Calculated properties

[vdW-DF-cx] TiOCl (Pmmn): total magnetic moment per atom = 0.0 μB per atom
[rev-vdW-DF2] half-Heusler MnNiSb (F-43m): total magnetic moment per atom = 1.3 μB per atom; vs expt.: saturation moment per atom = 1.34 μB (C1b)
[vdW-DF2] Eu₂O₂(SO₄) (C2/c): total magnetic moment per atom = 1.3 μB per atom
[PBE0] Ce₁₅B₈N₂₅ (R-3c): total magnetic moment per atom = 0.2 μB per atom
[PBE0] Fe2Ge3 (P-4c2): total magnetic moment per atom = 0.0 μB per atom
[vdW-DF2] rock-salt EuO: total magnetic moment per atom = 3.5 μB per atom; vs expt.: saturation moment per atom = 3.4 μB (ground state)
[vdW-DF2] Ti2Ga (P63/mmc): total magnetic moment per atom = 0.0 μB per atom
[LDA] Na₂Ti₂As₂O (I4/mmm): total magnetic moment per atom = 0.0 μB per atom
[LAK] Ni2TiAl (Fm-3m) (remark: in its own antiferromagnetic order): total magnetic moment per atom = 0.0 μB per atom
[BEEF-vdW] FeBr2 (P-3m1) (remark: in its own antiferromagnetic order): total magnetic moment per atom = 0.0 μB per atom; vs expt.: saturation moment per atom = 1.416 μB (in a saturating field, 4.2 K, magnetization above the metamagnetic transition at 3.15 T)
[r²SCANh] calcite-type VBO₃: total magnetic moment per atom = 0.4 μB per atom; vs expt.: saturation moment per atom = 0.362 μB (single crystal, static magnetisation)
[rVV10] orthorhombic GdScO₃ (remark: in its own antiferromagnetic order): total magnetic moment per atom = 0.0 μB per atom
[HSE] CeCoIn₅ (P4/mmm) (remark: in its own antiferromagnetic order): total magnetic moment per atom = 0.0 μB per atom
[optB86b-vdW] EuB6 (Pm-3m): total magnetic moment per atom = 1.0 μB per atom; vs expt.: net moment = 1 μB/atom
[revPBE+D3] Cr2N (P-31m) (remark: in its own antiferromagnetic order): total magnetic moment per atom = 0.0 μB per atom
[GGA-PBEsol] MgNi3C (Pm-3m): total magnetic moment per atom = 0.0 μB per atom
[r²SCAN+U] Fe4O5 (Cmcm) (remark: in its own antiferromagnetic order): total magnetic moment per atom = 0.0 μB per atom
[optB88-vdW] Ce₃Ga₃Ge₂O₁₀S₃ (P-62c): total magnetic moment per atom = 0.1 μB per atom
[RPBE] Mn₂ZnAs₂ (P-3m1) (remark: in its own antiferromagnetic order): total magnetic moment per atom = 0.0 μB per atom
[rev-vdW-DF2] CdCr₂Se₄ spinel: total magnetic moment per atom = 0.9 μB per atom; vs expt.: net moment = 0.857 μB/atom (at a low temperature, by SQUID magnetometry, on a polycrystal)
[BEEF-vdW] A15 V₃Ga (Pm-3n): total magnetic moment per atom = 0.2 μB per atom
[vdW-DF3-opt2] CeB₆ (Pm-3m): total magnetic moment per atom = 0.1 μB per atom
[PBE0] CdI2-type TiCl₂ (remark: in its own antiferromagnetic order): total magnetic moment per atom = 0.0 μB per atom
[LDA] orthorhombic perovskite SmFeO₃ (remark: 4f moments left out): total magnetic moment per atom = 0.5 μB per atom; vs expt.: saturation moment per atom = 0.0082 μB (orthoferrite, in a saturating field, weak ferromagnetic moment of canted antiferromagnet)